TPSS run on tetragonal Cr₄BC (I422, tetragonal) finished: theoretical band gap Eg = 0.00 eV
r2SCAN meta-GGA run on orthorhombic ordered AgSn₀.₅Si₀.₅Te₂ (Ama2, orthorhombic) finished: theoretical band gap Eg = 0.00 eV
HSE06 hybrid DFT run on monoclinic ordered Sn₂HgS₁.₅Te₁.₅ (Pm, monoclinic) finished: theoretical band gap Eg = 0.86 eV
HISS run on CsCl-type AlRu, +4.5% shear strain between [001] and [110] finished: theoretical band gap Eg = 0.00 eV; vs measured: unstrained AlRu (Pm-3m): band gap = 0 eV (metallic, no gap)
AM05 run on orthorhombic RuTiSi (Pnma, orthorhombic), -1% uniaxial strain along [010] finished: theoretical band gap Eg = 0.00 eV
DFT (PBEsol) run on Cu4Si2TeSe5 (Cm) finished: theoretical band gap Eg = 0.00 eV
HSE06 hybrid DFT run on monoclinic MoSnSe₃Te (Pm, monoclinic) finished: theoretical band gap Eg = 0.00 eV
HSE06 hybrid DFT run on monoclinic AuAg₇Ca₂P₄ (Pm, monoclinic), +1.2% biaxial strain in the (001) plane finished: theoretical band gap Eg = 0.00 eV
r2SCAN meta-GGA run on hexagonal AlCu (P6̄m2, hexagonal) finished: theoretical band gap Eg = 0.00 eV; vs measured: AlCu (body-centered orthorhombic): band gap = 0 eV (metallic, no gap)
PBEsol+DMFT run on tetragonal CoAg₂Sr₂O₂Se₂ (I4/mmm, tetragonal) finished: theoretical band gap Eg = 1.26 eV
HSE06 hybrid DFT run on hexagonal Al₂PtIrMg₄ (P6̄m2, hexagonal), +2% biaxial strain in the (0001) plane, other dimensions held finished: theoretical band gap Eg = 0.00 eV
HSE06 hybrid DFT run on huntite-type Al₃YB₄O₁₂, at 4 GPa finished: theoretical band gap Eg = 7.45 eV; vs measured: Al3YB4O12 (R32) at ambient pressure: optical gap = 7.5 eV (ultraviolet transmission cutoff)